| Crystal | Symmetry | Case | experiment | Method | Remark | Result |
|---|---|---|---|---|---|---|
| BiTlO3 | Pnma | - | - | G₀W₀@r2SCAN (with r2SCAN's spin-orbit coupling added) | - | minimum vertical band gap from one-shot GW with spin-orbit coupling 1.87 eV; calculated offset of the smallest direct gap above the band gap in G0W0 with SOC 0.13 eV |
| PbBi8Ge5O24 | I-4 | - | - | DFT-r2SCAN | - | shear modulus of elasticity 38 GPa; modulus of elasticity in tension 90 GPa |
| beta′-MoO3 | P21/c | Ge on Mo's site | - | r2SCAN, against HSE06's band edges | - | donor ionization energy 1.13 eV; acceptor ionisation energy (E_A − E_V) 1.69 eV; deepest defect level measured from the nearest band edge 1.13 eV |
| Zn3Se2S | Cc | - | - | r2SCAN+rVV10 | - | theoretical density 5.00 g/cm3; decomposition energy ΔE_d (compound minus competing phases) 5 meV per atom; crystal binding energy relative to isolated atoms 3.13 eV atom⁻¹ |
| Al2Ag2Se3S | C2 | - | - | DFT-r2SCAN | - | heat of formation -0.78 eV atom⁻¹ |
| AlBe4Pt | F-43m | - | - | DFT-r2SCAN | - | net magnetic moment μ 0.00 μ_B/atom |
| beta-cesium lead iodide dibromide | - | - | - | DFT-r2SCAN | - | shear modulus of elasticity 8 GPa; modulus of elasticity in tension 22 GPa |
| AlZn2Zr2 | Cmmm | - | - | DFT-r2SCAN | - | degree of elongation of the equilibrium particle shape 1.09; ECS flatness 1.07; Wulff area fraction of the main facet family 40 %; weighted surface energy of the Wulff shape 1.724 J/m²; E_f of a 5 nm nanoparticle -0.182 eV atom⁻¹; equilibrium morphology sphericity 0.94 |
| Zn5Ca2Si | Cmcm | - | - | DFT-r2SCAN | - | average volume per atom 19.0 Å^3/atom |
| SnZnCu2TeSe3 | P1 | - | - | r2SCAN+rVV10 | - | incompressibility 64 GPa |
| Zr2CTe | P6_3/mmc | - | - | DFT (LDA) | - | theoretical density 7.73 g/cm3; decomposition energy ΔE_d (compound minus competing phases) -58 meV per atom; DOS(E_F) 0.21 per eV per atom |
| TlSe-type thallium indium ditelluride | - | neutral In vacancy defect (v_In) | - | r2SCAN+rVV10 with the RPA's correction | - | V_In formation energy (RPA-corrected) 2.76 eV |
| sodium indate (NaInO2) | R-3m | - | - | derived from HSE06, and from the study of self-trapping (r2SCAN, with the carrier's self-interaction removed), with any spin-orbit correction | - | calculated energy gap, corrected for any spin-orbit coupling, minus the depth of the self-trapped hole (STH) state measured from the VBM 2.33 eV |
| AlTi2O5 | Cmcm | - | - | r2SCANh | - | heat of formation -3.28 eV atom⁻¹ |
| Ag16Ga7SbB8S32 | I-4 | - | - | r2SCANh | - | net magnetic moment μ 0.00 μ_B/atom |
| α-lanthanum sulfide | - | (100) surface plane | - | DFT-r2SCAN | on (100), next to La and S | energy barrier for N2 dissociation from the molecularly adsorbed state (r²SCAN) 4.76 eV; dissociative adsorption barrier of gas-phase N2 (r2SCAN) 4.54 eV; N2 dissociated-state energy with the fragments next to each other (r2SCAN meta-GGA) 4.15 eV; r2SCAN saddle-point energy for N2 dissociation 4.540 eV |
| In2Se5 | Cc | - | - | DFT-HSE06 | - | calculated electronic band gap 1.89 eV |
| MgSc2 | Cmcm | - | - | DFT-PBEsol | - | weighted surface energy of the Wulff shape 1.18 J/m²; Wulff area fraction of the main facet family 28 %; ECS flatness 1.141; degree of elongation of the equilibrium particle shape 1.03; equilibrium morphology sphericity 0.96; E_f of a 5 nm nanoparticle 0.184 eV atom⁻¹ |
| BiDyTe | P4/nmm | - | - | r2SCAN+rVV10 | - | theoretical density 9.46 g/cm3; decomposition energy ΔE_d (compound minus competing phases) -19 meV per atom; DOS(E_F) 0.12 per eV per atom |
| AlIrMg2 | F-43m | (210) surface plane | - | DFT-r2SCAN | perhaps lowered by a distortion | surface energy γ 1.09 J/m² |
| yttrium oxide (Y2O3) | R-3 | - | Y2O3 (Ia-3): shear modulus 67 GPa; Y2O3 (cubic, Ia-3): Young's modulus 165 GPa (ceramic) | DFT-r2SCAN | - | shear modulus of elasticity 64 GPa; modulus of elasticity in tension 168 GPa |
| AgZn2InTe4 | I-4 | - | - | r2SCAN+rVV10 | - | donor level depth E_C − E_D (hydrogenic model) 10.0 meV; effective Bohr radius of a hydrogenic donor 64.0 Å; static permittivity ε_s in the screened Coulomb potential of a point charge 11.3 |
| rhodium silicide (RhSi) | P2_1/c | - | volume 13.04 Å³/atom (diffraction) | DFT-r2SCAN | - | average volume per atom 13.2 Å^3/atom |
| Ra11Sb10 | Immm | - | - | r2SCAN+rVV10 | - | shear modulus of elasticity 17 GPa; modulus of elasticity in tension 43 GPa |